Calculations on VWZn (P3m1) (+1% biaxial strain in the (11-20) plane) with GGA-PBEsol yield a volume per atom of 14.3 Å³/atom.
Calculations on AuRhSe2 (P63/mmc) with PET-OMAD-S (machine-learned potential) yield a volume per atom of 21.4 Å³/atom.
With GGA-PBEsol, we obtain for argyrodite Li6PO5Cl a volume per atom of 10.7 Å³/atom.
Calculations on In3B2As5 (Imm2) with GGA-PBEsol yield a volume per atom of 21.4 Å³/atom.
Calculations on WTa4C5 (R3m) with GGA-PBEsol yield a volume per atom of 12.9 Å³/atom.
With SOGGA11, we obtain for Al4Nb3C6 (R-3m) a volume per atom of 11.3 Å³/atom.
Calculations on BiTe (Fm-3m) with AM05 yield a volume per atom of 33.3 Å³/atom. Measurements on it find a volume of 33.85 Å³/atom (diffraction).
Calculations on ZrPdAg (I4mm) with MACE-MPA-0 (machine-learned potential) yield a volume per atom of 18.5 Å³/atom.
Calculations on MoWCoNi2Si4 (C2) (C2 ordered phase, 0% dissimilar pairs) with SevenNet-l3i5 (machine-learned potential) yield a volume per atom of 14.1 Å³/atom.
Calculations on TiAu2Ag6 (C2/m) with HSE yield a volume per atom of 17.4 Å³/atom.
Calculations on InAlPAs (I41md) with GGA-PBEsol yield a volume per atom of 19.6 Å³/atom.
Calculations on Pt3Ag5 (Cmmm) with r²SCAN yield a volume per atom of 16.4 Å³/atom.
With MS0, we obtain for InGa4AlSb6 (Pmm2) a volume per atom of 29.9 Å³/atom.
With SevenNet-0 (machine-learned potential), we obtain for AuTaH6 (R-3m) (remark: doubtful: it relaxed to a cell whose proportions differ from the given one's by over 8%) a volume per atom of 7.4 Å³/atom.
With r²SCAN, we obtain for YGa (Cmcm) (uniaxial [100] strain of -2%) a volume per atom of 23.7 Å³/atom. In the lab, unstrained YGa (Cmcm) shows a volume of 23.79 Å³/atom (diffraction).
With r²SCAN, we obtain for Ti2CuAl (P21/m) (+2.4% uniaxial strain along [100]) a volume per atom of 15.3 Å³/atom.
With rVV10, we obtain for C6H12CuN2O8 (P-1) a volume per atom of 8.9 Å³/atom. Measurements on C6H12CuN2O8 (P-1) find a volume of 9.14 Å³/atom (100 K, diffraction).
With PET-OMAD-S (machine-learned potential), we obtain for Cu2CdSnTe4 (P1) a volume per atom of 29.6 Å³/atom.
Calculations on orthorhombic LaInO3 (Pnma) with PET-OMAD-S (machine-learned potential) yield a volume per atom of 14.2 Å³/atom. Measurements on it find a volume of 13.97 Å³/atom (295 K, diffraction).
Calculations on ordered HgS0.25Se0.25Te0.5 (I-4) ((100)-plane biaxial strain: +1.6%) with r²SCAN yield a volume per atom of 31.8 Å³/atom.
With HSE, we obtain for InGeBi (Cm) a volume per atom of 26.4 Å³/atom.
With r²SCAN, we obtain for TlPtSbO6 (P312) a volume per atom of 12.6 Å³/atom.
With PET-OMat-S+D3(BJ) (machine-learned potential), we obtain for ZnO a volume per atom of 12.1 Å³/atom. As measured, it has a volume of 11.90 Å³/atom (293 K, diffraction).
With GGA-PBEsol, we obtain for GaAlP2 (Cm) a volume per atom of 20.3 Å³/atom.